DFT results

Calculations on Ni3Cu3Sn2 (Pmm2) (+3% biaxial strain parallel to (100), zero out-of-plane strain) with vdW-DF yield a N(E) within ~0.2 eV of E_F of 0.571 states/eV per atom.
Calculations on SnWSe4 (P2/m) with vdW-DF yield a N(E) within ~0.2 eV of E_F of 0.341 states/eV per atom.
Calculations on LaFe3Sn2 (P6/mmm) (cell parameters taken from LaRu3Sn2) with WC yield a N(E) within ~0.2 eV of E_F of 1.043 states/eV per atom, a spin polarization near the Fermi level of -21.10 % and a highest spin moment of any atom of 2.429 Bohr magnetons.
With PBE, we obtain for TiTaC2 (R-3m) (-0.5% biaxial strain in the (0001) plane) a N(E) within ~0.2 eV of E_F of 0.294 states/eV per atom and a mean magnitude of the group velocity on the Fermi surface of 6.876 10⁵ m/s.
With PBE, we obtain for TiNiGe2 (Pmn2_1) (under uniaxial strain of -2.25% in the [100] direction) a N(E) within ~0.2 eV of E_F of 0.478 states/eV per atom, an E_strained − E_unstrained of 3.229 meV/atom and a uniaxial normal stress (compression negative) of -3.026 GPa.
Calculations on ZnScZr2 (Pmm2) (6 GPa) with RPBE yield a N(E) within ~0.2 eV of E_F of 0.981 states/eV per atom.
With LDA, we obtain for V3RuCo2Si3 (Imm2) a N(E) within ~0.2 eV of E_F of 0.525 states/eV per atom.
Calculations on NbS2 (niobium disulfide) (P6_3/mmc) with PBE+D3(BJ) yield a N(E) within ~0.2 eV of E_F of 0.851 states/eV per atom, a free-carrier plasma energy averaged over all directions of 3.361 eV, an in-plane Drude plasma frequency of 3.654 eV, a ħω_p,c of 2.681 eV, a direction-averaged ρλ of 13.68 10⁻¹⁶ Ω m² and a (ρλ)_ab of 10.89 10⁻¹⁶ Ω m².
Calculations on TiNi2AuZn2 (P4mm) (-0.8% equibiaxial strain in (100)) with WC yield a N(E) within ~0.2 eV of E_F of 0.736 states/eV per atom.
With PBE, we obtain for Zn3P2 (zinc phosphide) (Pn-3m) (4 GPa) a N(E) within ~0.2 eV of E_F of 0.121 states/eV per atom.
With r2SCAN, we obtain for MgPtAs2 (R3m) a N(E) within ~0.2 eV of E_F of 0.537 states/eV per atom and a mean magnitude of the group velocity on the Fermi surface of 4.742 10⁵ m/s.
Calculations on Fe2PtNi5 (P4/mmm) with PBE yield a N(E) within ~0.2 eV of E_F of 0.740 states/eV per atom, a spin polarization near the Fermi level of -60.19 % and a highest spin moment of any atom of 3.026 Bohr magnetons.
With PBE, we obtain for AlB3N3P (P3m1) a N(E) within ~0.2 eV of E_F of 0.095 states/eV per atom.
Calculations on YCo5 (P6/mmm) with WC yield a N(E) within ~0.2 eV of E_F of 1.547 states/eV per atom, a spin polarization near the Fermi level of -75.71 % and a highest spin moment of any atom of 1.434 Bohr magnetons. Experiment gives it an ordered moment of 1.48 μB (for Co, 290 K, neutron powder diffraction).
Calculations on rock-salt indium nitride (Fm-3m) (under uniaxial strain of -0.8% in the [001] direction) with PBE (remark: doubtful) yield a N(E) within ~0.2 eV of E_F of 0.015 states/eV per atom.
Calculations on AuSbSSe (Amm2) (at 1 GPa) with LDA yield a N(E) within ~0.2 eV of E_F of 0.244 states/eV per atom and a mean magnitude of the group velocity on the Fermi surface of 8.072 10⁵ m/s.
With LDA, we obtain for LiAu2Sb2 (I4/mmm) a N(E) within ~0.2 eV of E_F of 0.293 states/eV per atom.
With PBEsol, we obtain for Ag3Cu2NiSn2 (Pmm2) (-2.25% biaxial strain in the (001) plane) a N(E) within ~0.2 eV of E_F of 0.335 states/eV per atom, an E_strained − E_unstrained of 7.387 meV/atom and an average in-plane stress (tensile positive) of -3.124 GPa.
Calculations on Ag2PbSi (P6_3/mmc) with revPBE yield a N(E) within ~0.2 eV of E_F of 0.332 states/eV per atom.
Calculations on Ti4Al2CN (P-3m1) (-0.5% equibiaxial strain in (0001)) with PBE yield a N(E) within ~0.2 eV of E_F of 0.455 states/eV per atom, an E_strained − E_unstrained of 0.660 meV/atom and an average in-plane stress (tensile positive) of -1.528 GPa.
Calculations on Fe6CoPd (Amm2) (+1.5% shear strain between [100] and [010]) with PBEsol yield a N(E) within ~0.2 eV of E_F of 0.766 states/eV per atom, a spin polarization near the Fermi level of -53.41 %, a highest spin moment of any atom of 2.712 Bohr magnetons, an E_strained − E_unstrained of 1.092 meV/atom and a stress in shear of 1.987 GPa.
With PBEsol, we obtain for WC-type chromium monocarbide a N(E) within ~0.2 eV of E_F of 0.316 states/eV per atom, a mean magnitude of the group velocity on the Fermi surface of 3.778 10⁵ m/s, a G_VRH of 264.5 GPa, an E_Hill of 641.3 GPa, an elastic stiffness coefficient c11 of 629.1 GPa and an elastic stiffness coefficient c12 of 190.9 GPa.
With r2SCAN, we obtain for LaNiBN (P4/nmm) (+1.6% equibiaxial strain in (110)) a N(E) within ~0.2 eV of E_F of 0.444 states/eV per atom, an E_strained − E_unstrained of 5.775 meV/atom and an average in-plane stress (tensile positive) of 4.385 GPa.
With MS2, we obtain for Ni2In3 (P-3m1) (cell parameters taken from Pd2In3) a N(E) within ~0.2 eV of E_F of 0.370 states/eV per atom.
With PBE, we obtain for FeNiTe2 (P-3m1) (-3.6% biaxial strain parallel to (11-20), zero out-of-plane strain) a N(E) within ~0.2 eV of E_F of 0.820 states/eV per atom, a mean magnitude of the group velocity on the Fermi surface of 3.402 10⁵ m/s, an E_strained − E_unstrained of 40.13 meV/atom and an average in-plane stress (tensile positive) of -10.65 GPa.
With PBEsol, we obtain for Se (C2/m) (remark: doubtful) a N(E) within ~0.2 eV of E_F of 0.179 states/eV per atom.
With r2SCAN, we obtain for L12 Ni3Pt (Pm-3m) a N(E) within ~0.2 eV of E_F of 1.230 states/eV per atom, a mean magnitude of the group velocity on the Fermi surface of 2.973 10⁵ m/s, a spin polarization near the Fermi level of -75.58 % and a highest spin moment of any atom of 0.855 Bohr magnetons.
Calculations on a sheet of SnTe2 with MS2 yield a N(E) within ~0.2 eV of E_F of 0.372 states/eV per atom.
With PBEsol, we obtain for Sr2RuO2S2 (I4/mmm) a N(E) within ~0.2 eV of E_F of 0.538 states/eV per atom, a spin polarization near the Fermi level of -26.12 % and a highest spin moment of any atom of 1.131 Bohr magnetons.
With r2SCAN, we obtain for D023 HfAl3 (I4/mmm) (+2.25% biaxial strain in the (100) plane) a N(E) within ~0.2 eV of E_F of 0.265 states/eV per atom and an average in-plane stress (tensile positive) of 5.130 GPa.
Calculations on HfTa3C2N2 (P3m1) (under uniaxial strain of -2.4% in the [0001] direction) with PBE yield a N(E) within ~0.2 eV of E_F of 0.399 states/eV per atom, an E_strained − E_unstrained of 10.62 meV/atom and a uniaxial normal stress (compression negative) of -12.71 GPa.
Calculations on Ti2HfMoC4 (P2/m) (+1.2% uniaxial strain along [001]) with PBEsol yield a N(E) within ~0.2 eV of E_F of 0.388 states/eV per atom.